First-principles data

When hexagonal cadmium(II) sulfide (space group P6$_3$mc) (in the CdSe lattice) is calculated with r2SCAN (remark: without LO-TO splitting), the ω$_{max}$(Γ) is 246 cm⁻¹. Experiment gives CdS (F-43m) a highest zone-centre phonon of 246 cm⁻¹ (film, 4.1 nm, 100 K, in situ resonant Raman).